In the lab, Cu3B2O6 (P-1) shows a volume of 10.25 Å³/atom (diffraction). With r²SCAN+U+rVV10, we obtain for orthorhombic Cu₃B₂O₆ (space group Cmmm, no. 65) a cell volume per atom of 9.8 Å³ per atom. Calculations on orthorhombic Li₁₄MnN₅ (space group Cmmm, no. 65) with PBE0 yield a cell volume per atom of 10.9 Å³ per atom. Measurements on NaAuCl4 (P21/c) find a volume of 26.29 Å³/atom (diffraction). Calculations on NaAuCl4 (space group Cmc21) with r2SCAN yield a cell volume per atom of 27.4 Å³ per atom. With r²SCAN+rVV10, we obtain for OsGe2 (space group Cmce) a cell volume per atom of 15.8 Å³ per atom. Calculations on tetragonal Cu₂ZnAl₃PS₅ (space group P4̄, no. 81) with HSEsol yield a cell volume per atom of 18.7 Å³ per atom. Calculations on Ba2MgSe3 (space group Pnma) with r²SCAN+rVV10 yield a cell volume per atom of 30.6 Å³ per atom. Calculations on tetragonal Ra₃GaN₃ (space group P4/mmm, no. 123) with r2SCAN yield a cell volume per atom of 25.5 Å³ per atom. Calculations on V2AlB8 (space group C2/m) with r2SCAN yield a cell volume per atom of 7.8 Å³ per atom. Measurements on Bi2O3 (P-421c) find a volume of 16.88 Å³/atom (diffraction). Calculations on bixbyite-type Bi₂O₃ with HSE06 yield a cell volume per atom of 17.0 Å³ per atom. In the lab, MgSb2O6 (P42/mnm) shows a volume of 10.97 Å³/atom (diffraction). Calculations on MgSb2O6 (space group P42/mnm) with r²SCAN+rVV10 yield a cell volume per atom of 11.1 Å³ per atom. Calculations on triclinic BaPbAl₄O₂(BO₃)₄ (space group P1̄, no. 2) with r2SCAN yield a cell volume per atom of 12.7 Å³ per atom. In experiments on Li2PdAl (F-43m), the volume is 13.72 Å³/atom (diffraction). Calculations on tetragonal Li₂PdAl (space group P4₂/mmc, no. 131) with r2SCAN yield a cell volume per atom of 14.0 Å³ per atom.